First-principles data

Task: estimate the GGA-PBE result for Nb2 O5 (Pbam) (under biaxial strain of -1.5% in the (001) plane).
Answer: computed bandgap 2.55 eV
In the lab, unstrained Nb2 O5 (phase not stated) shows a band gap of 3.4 eV (approximate).

Q: What does GGA-PBE give for Ge1 N2 Zn1 (R3m)?
A: The computed bandgap is 0.00 eV.
When Ge1 N2 Zn1 (Pna21) is measured, the band gap is 3.2 eV (powder, diffuse reflectance at room temperature).